crystal & symmetry & system & method & volume per atom [Å3/atom] & measured \\
\hline
TaWRu6 & P4/mmm & - & PET-OMat-S (machine-learned potential) & 14.6 & - \\
PbSiN$_{2}$ & P3m1 & - & PBE+D3(BJ) & 15.1 & - \\
Pd$_{3}$Nb$_{2}$S$_{8}$ & Pbam & ε$_{biax}$ = -0.75% in the (001) plane & PET-OMat-S (machine-learned potential) & 21.3 & - \\
Sn$_{4}$S$_{2}$SeTe & Pm & ε$_{biax}$ = -0.5% in the (001) plane & rev-vdW-DF2 & 27.4 & - \\
demicheleite-(Cl) (BiSCl) & - & ε$_{biax}$ = -0.5% in the (001) plane & PBE+D3(BJ) & 25.2 & unstrained BiSCl (Pnma): volume 25.33 Å³/atom (diffraction) \\
TaWMoC$_{3}$ & R3 & - & PBEsol & 10.6 & - \\
Hg$_{5}$S$_{4}$Te & I$\bar{4}$m2 & - & PET-MAD-S 1.6 (machine-learned potential) & 27.8 & - \\
Zr$_{3}$P$_{2}$S$_{3}$ & P$\bar{6}$2m & - & PBEsol & 19.2 & - \\
In$_{3}$GaScN$_{5}$ & R3m & - & PET-OMat-S (machine-learned potential) & 15.0 & - \\
WMoS$_{4}$ & P$\bar{6}$m2 & ε$_{biax}$ = -1% in the (0001) plane & PBE+D3(BJ) & 17.0 & - \\
BaAl$_{2}$SnO$_{6}$ & R32 & 7.5 GPa & PBEsol & 10.6 & - \\
Pb$_{3}$Si$_{3}$Sb$_{8}$ & Pm & - & PBE & 33.5 & - \\